C₂H₄N₄ [P2₁/c], at p = 0.5 GPa | evGW0@PBEsol | theoretical band gap Eg 7.82 eV
KH₂PO₃Se [Cm] | GGA-PBEsol | theoretical smallest direct gap 3.927 eV
Mg₃As₂ [C2/m] | SOGGA11 | cell volume per atom 22.3 Å³/atom; vs lab value: Mg3As2 (Pn-3m): volume 22.70 Å³/atom (diffraction)
Sr4PbS5 [I4/m] | PET-MAD-S 1.6 (machine-learned potential) (remark: without LO-TO splitting) | ω_max(Γ) 227 cm-1
Zr₂GeC MAX phase [P6₃/mmc], (0001)-plane biaxial strain: +2.25% | r²SCAN | a-axis lattice constant 3.417 angstrom | c-axis lattice parameter 13.47 angstrom | crystal density 6.510 g cm⁻³ | average distance from each atom to its closest neighbor 2.476 angstrom | min. C–1NN distance 2.338 angstrom | longest C bond length in the first coordination shell 2.338 angstrom
LiNi₃C [Pm3̄m] | GGA-PBEsol | net spin moment 0.10 μB/atom
BaHfN₂O₈ [P3̄] | MACE-MPA-0 (machine-learned potential) (remark: without LO-TO splitting) | ω_max(Γ) 947 cm-1
Pd₄In₃Sb [Cmmm] | PET-OMat-S (machine-learned potential) | lowest optical-branch frequency at the BZ center (negative for an imaginary mode) -80.15 cm-1
CsSrBi [P4/nmm], at p = 3 GPa | SG4 | elastic stiffness constant C13 20.52 GPa | elastic stiffness constant C33 40.52 GPa | elastic stiffness constant C44 1.26 GPa | Poisson's ratio (Hill) 0.406
La₃Ru₂Ge₃ [C2/m], (010)-plane biaxial strain: -2% | PET-OMAD-S (machine-learned potential) | cell volume per atom 22.0 Å³/atom
Nb₂Se [P4/nmm], (001)-plane biaxial strain: +1% | SOGGA | density of states within about 0.2 eV of the Fermi energy 0.630 states/eV per atom
CuAs₂O₆ [P1̄], uniaxial [010] strain of -1.6% | HSE06+D3 | longest Cu bond length in the first coordination shell 2.001 angstrom | average lateral strain 0.463 %
SrCd₂As₂ [P3̄m1], uniaxial [0001] strain of -0.8% | r²SCAN | cell volume per atom 25.8 Å³/atom
AsSe₂ [C2/m], at p = 2 GPa | r2SCAN+D3(BJ) | longest Se bond length in the first coordination shell 2.680 angstrom | ΔV/V0 -6.738 %
Pd₇Pb [Fm3̄m] | r2SCAN+SOC | cell volume per atom 15.8 Å³/atom
Cr₄ZrSe₈ [P3̄m1] | SevenNet-0 (machine-learned potential) | cell volume per atom 21.3 Å³/atom
Li₃SO₄F [P4̄3m] | GGA-PBEsol | electron effective mass 0.69 m₀
Nb4VRu5 [P4/mmm] | SevenNet-l3i5 (machine-learned potential) | formation enthalpy -0.20 eV/atom
Co₂Pd₂Cu [I4mm] | HSE (remark: doubtful: it includes the strain energy of another functional's geometry) | formation enthalpy -0.06 eV/atom
In₄NAs₃ [P3m1] | PET-OMat-S (machine-learned potential) | cell volume per atom 26.0 Å³/atom
LiBrI₆ [R3̄m] | GGA-PBEsol | crystal density 4.018 g cm⁻³ | average distance from each atom to its closest neighbor 2.845 angstrom | a-axis lattice constant 12.43 angstrom | c-axis lattice parameter 7.866 angstrom | average nearest-neighbor distance at the 6-coordinate Li site 3.190 angstrom
Ag₂BiGaSe₄ [P1], Cm ordering | MS-PBEl | density of states within about 0.4 eV of the Fermi energy 0.204 states/eV per atom
C₂₂H₁₄N₂O₂S [C2/c] | HSE06+D3(BJ) | theoretical smallest direct gap 2.475 eV
Fe8Co4SiGe3 [P-43m] | HISS (remark: doubtful: the cell isn't fully relaxed) | net spin moment 1.84 μB/atom